crystal	symmetry	case	method	result	lab value
iridium platinum silicide IrPtSi2	P2_1/m	(010) biaxial strain, ε = +1.5%	PBEsol	cell parameter a 5.502 Å; lattice constant b 3.498 Å; unit-cell parameter c 6.124 Å; theoretical density 12.49 g/cm³; mean NN distance 2.415 Å; min. Pt–1NN distance 2.451 Å	-
Al2Ga2InP6Y	Cm	-	PBEsol	cell parameter a 14.90 Å; lattice constant b 3.975 Å; unit-cell parameter c 9.559 Å; theoretical density 3.570 g/cm³; mean NN distance 2.396 Å; lattice angle β of the conventional cell 106.7 °	-
Sn3GeO4	Cm	-	rev-vdW-DF2	cell parameter a 5.023 Å; lattice constant b 4.623 Å; unit-cell parameter c 11.83 Å; theoretical density 5.958 g/cm³; mean NN distance 2.082 Å; lattice angle β of the conventional cell 91.31 °	-
tungsten titanium vanadium oxide WTi2VO8	Pmmm	-	PBE	cell parameter a 2.924 Å; lattice constant b 6.598 Å; unit-cell parameter c 6.724 Å; theoretical density 5.869 g/cm³; mean NN distance 1.969 Å; min. O–1NN distance 1.949 Å	-
Zr2TiGeO8	Cm	-	r2SCAN	cell parameter a 12.52 Å; lattice constant b 3.852 Å; unit-cell parameter c 6.854 Å; theoretical density 4.519 g/cm³; mean NN distance 1.889 Å; lattice angle β of the conventional cell 106.6 °	-
As2Ga2In3Sb3	Cm	+1.5% uniaxial deformation along [100]	PBEsol	cell parameter a 14.75 Å; lattice constant b 4.357 Å; unit-cell parameter c 10.71 Å; theoretical density 5.592 g/cm³; mean NN distance 2.601 Å; min. As–1NN distance 2.481 Å	-
delafossite CuO2Sc	R-3m	at 1.5 GPa	PBEsol	cell parameter a 3.192 Å; unit-cell parameter c 16.96 Å; theoretical density 4.675 g/cm³; mean NN distance 1.886 Å; min. Cu–1NN distance 1.813 Å; maximum distance from Cu to its first-shell neighbors 1.813 Å	CuO2Sc (3-layer polytype, R-3m) at ambient pressure: a = 3.22, c = 17.1 Å (powder)
NiAl3O6	Pc	-	PBE+U	cell parameter a 5.258 Å; lattice constant b 4.852 Å; unit-cell parameter c 7.081 Å; lattice angle β of the conventional cell 95.70 °	-